Computed values

At the HSE06@PBE level, a sheet of SnPtS2Se2 (P2/m) (1 layer) shows a calculated band gap of 2.01 eV. At the r2SCAN meta-GGA level, D019 Zr3Al(0001) (7.5 Å film) shows a density of states within about 0.2 eV of the Fermi level of 1.636 states/eV per atom. At the r2SCAN meta-GGA level, a nanosheet of ordered HfS1.5Se0.5 shows an ionization potential of 6.39 eV. According to DFT (PBEsol), the (110) surface of Co (Fm-3m) (6.1 Å film) has a net moment of 1.71 μB per atom. At the DFT (PBE) level, tetragonal SnP(1 0 0) (11.5 Å film) shows a density of states within about 0.2 eV of the Fermi level of 0.318 states/eV per atom. At the DFT (PBE) level, EuGe2-type BaSi2 (remark: doubtful) shows a mean Fermi velocity of 5.446 10⁵ m/s. At the PBE+D3(BJ) level, monoclinic Bi2 S1 Sb6 Se1 Te10 (Pm, monoclinic) shows a density of 6.842 g/cm³, a mean distance to the nearest neighbour of 3.007 Å, a lattice constant a of 7.356 Å, a lattice constant b of 4.248 Å, a lattice constant c of 19.84 Å and a β of the conventional cell of 97.10 °. According to MACE-MPA-0 (machine-learned potential), a neutral vacancy on the Nb sublattice (V_Nb) in hexagonal MoNbTe4 (molybdenum niobium telluride) (P-6m2, hexagonal) (24-atom cell, from the pure elements) (remark: doubtful: it includes the strain energy of another functional's geometry) has a defect formation energy of 2.61 eV. According to PET-OMat-S (machine-learned potential), cubic Fe-Ru compound FeRu(0 0 1) (Fd-3m, cubic) (3.7 Å film) (remark: not the ground state) has a surface energy of 2.50 J/m². According to PW91, rhombohedral Al2 N1 P1(11-20) (R3m, rhombohedral) (3.4 Å film) has an electron affinity of 3.04 eV. According to LAK, a Te dopant on an As site (Te_As) (site 2 of 4) in monoclinic Al1 As4 In5 P2 (Pm, monoclinic) (1 in 8) (remark: doubtful: it includes the strain energy of another functional's geometry) has a substitution energy of 0.97 eV. At the DFT (PBEsol) level, a neutral As-on-Ir antisite in IrNiAs (P4/nmm) (24-atom cell) shows a mean outward shift of the defect site's first shell of neighbours of 0.029 Å and a largest shift of a host atom of 0.276 Å. According to DFT-LDA, monoclinic Al3 As3 Ga1 Sb1(0 1 0) (Cm, monoclinic) (6.1 Å film) has an electron affinity of 5.23 eV. According to Stillinger-Weber (force field), orthorhombic Cd4 S1 Se1 Te2 (Pmm2, orthorhombic) has a shear modulus (Hill average) of 25.26 GPa, a Young's modulus (Hill average) of 64.51 GPa, a highest zone-centre vibration of the computed cell of 351.0 cm⁻¹, an energy of mixing from Cd4SSe3 and Cd4STe3 in the Pmm2 structure of 10.07 meV/atom, a Poisson's ratio (Hill average) of 0.277 and a longitudinal speed of sound in a polycrystal of 3.803 km/s. At the HSE06@PBE level, beta-SiC(1 1 0) (9.3 Å film, hydrogen-capped) shows a calculated band gap of 2.97 eV. In experiments on bulk SiC (3C, zincblende, F-43m), the band gap is 2.4 eV (298 K). At the DFT (PBE) level, Heusler TiNi2Al(1 1 0) (6.3 Å film) shows a density of states within about 0.2 eV of the Fermi level of 0.639 states/eV per atom. At the DFT (PBE) level, SrRuO3 (I4/mcm) shows a lattice constant a of 5.559 Å, a lattice constant c of 8.046 Å, a density of 6.322 g/cm³, a mean distance to the nearest neighbour of 2.116 Å and a mean distance from Ru to its 6 nearest neighbours of 2.004 Å. In experiments on SrRuO3 (orthorhombic, Pnma), the density is 6.484 g/cm³. According to r2SCAN meta-GGA, monoclinic ordered Ge0.75Sn0.25(1 1 0) (C2/m, monoclinic) (4.0 Å film, hydrogen-capped) (remark: doubtful: it includes the strain energy of another functional's geometry) has a surface energy relative to the bulk and H2 molecules of 0.396 J/m². According to DFT (PBE), the (111) surface of Ta (Im-3m) (7.6 Å film) has a work function of 3.78 eV. When the (111) surface of Ta (Im-3m) is measured, the work function is 3.95 eV (bcc, single crystal, (111) face). According to r2SCAN meta-GGA, zincblende GaN has a volume of 11.4 Å³ per atom. Experimentally, GaN (P63mc) has a volume of 11.52 Å³/atom (diffraction). At the r2SCAN meta-GGA level, neutral Cu at an interstitial site (Cu_i) in monoclinic InGa3Al2N6 (indium gallium aluminum nitride) (Pm, monoclinic) (24-atom cell) shows a largest shift of a host atom of 0.158 Å. According to DFT (PBEsol), a Ge dopant on a Ga site (Ge_Ga) in cubic V6GaSi (vanadium gallium silicide) (Pm-3, cubic) (1 in 4) (remark: doubtful) has a density of states within about 0.4 eV of the Fermi level of 1.250 states/eV per atom. According to MACE-MPA-0 (machine-learned potential), MgSiO3 (R3c) has a volume of 8.7 Å³ per atom. Measurements on MgSiO3 (Pbca) find a volume of 10.40 Å³/atom (diffraction). At the DFT (PBEsol) level, an Au dopant on a Ge site (Au_Ge) in α-GeTe (R3m, rhombohedral) (under -1.6% of biaxial strain in the (0001) plane, 6.25% Au) shows a lattice constant a of 4.096 Å, a lattice constant c of 10.46 Å, a mean distance from the doped site to its 6 nearest neighbours of 2.922 Å and a change in volume per atom of -1.089 %. At the vdW-DF-cx level, the (111) surface of LiGa3 (Pm-3m) (7.0 Å film) (remark: doubtful: it includes the strain energy of another functional's geometry) shows a surface energy of 0.68 J/m². At the HSE06 hybrid DFT level, a (110)-oriented film of O2 Si1 (about 11 Å thick) shows an ionization potential of 9.38 eV. At the DFT (PBEsol) level, monoclinic ordered Ge0.4Si0.6 (Cm, monoclinic) shows a volume of 21.2 Å³ per atom. According to DFT (PBE), orthorhombic ordered NiGe0.5Si0.5 (Pmc21, orthorhombic) (remark: without LO-TO splitting) has a top optical phonon of 364 cm⁻¹. At the BLYP level, CuPt-ordered Ga0.5Al0.5As(11-20) (12.0 Å film) shows an electron affinity of 3.68 eV. According to HSE06 hybrid DFT, a (001) film of HfTiO4 (about 7 Å thick (on the ordered crystal's own axes)) has a calculated band gap of 4.70 eV. According to DFT (PBE), orthorhombic Ta-W-Mo compound Ta3WMo2 (Amm2, orthorhombic) (remark: doubtful: it includes the strain energy of another functional's geometry) has an energy of formation of -0.09 eV per atom. At the DFT (PBE) level, the (10-10) surface of Al5InN6 (P31m) (9.6 Å film) shows a mean distance to the nearest neighbour of 1.875 Å, a distance between the film's outermost nuclei of 8.485 Å and a shortest distance between two atoms of 1.790 Å.